crystal; space group; system; theory; remark; mean atomic volume [Å³ per atom]; lab value
wurtzite CdSe; P63mc; -; MACE-MPA-0 (machine-learned potential); -; 30; volume 28.05 Å³/atom (diffraction)
Si₄C₃Ge; Cm; -4.5% uniaxial strain along [100]; MACE-MPA-0 (machine-learned potential); -; 13; -
CrMo₂Zr₃N₆; P3m1; -; SevenNet-l3i5 (machine-learned potential); not the ground state; 11; -
vacancy-ordered double perovskite Rb₂SeBr₆; Fm3̄m; -; DFT (PBEsol); -; 32; -
Ta₂SiN; P4/mmm; -; PET-OMat-S (machine-learned potential); -; 14; -
AlGa₂InSb₄; Pmm2; -; DFT (PBEsol); -; 30; -
In₃PdNi₂; Cmmm; at 12 GPa; DFT (PBEsol); -; 16; -
LaPd2Ga3; P6/mmm; +2.4% biaxial strain in the (10-10) plane; DFT (PBE); -; 19; unstrained LaPd2Ga3 (P6/mmm): volume 18.29 Å³/atom (diffraction)
PtPdAu2; P2/m; -; MACE-MPA-0 (machine-learned potential); -; 17; -
Ga₄In₄SSe₇; P3m1; at 4 GPa; PBE+D3(BJ); -; 24; -
V₄CN₃; P3m1; -1.5% uniaxial strain along [11-20]; DFT (PBE); -; 11; -
AlGaIn₂S₆; P6̄m2; at 0.5 GPa; PET-OMAD-S (machine-learned potential); -; 21; -
Fe2CoMnB2; Fmm2; -; MACE-MPA-0 (machine-learned potential); -; 9; -
ordered SnSe₀.₂₅Te₀.₇₅; R3̄m; -; PET-MAD-S 1.6 (machine-learned potential); -; 31; -
chalcopyrite CuInSe2; I-42d; +1.5% biaxial strain in the (001) plane; SevenNet-0 (machine-learned potential); -; 26; unstrained CuInSe2 (I-42d): volume 24.26 Å³/atom (diffraction)
Hf₂Ba₃O₇; I4/mmm; at 1.5 GPa; DFT (PBEsol); -; 15; -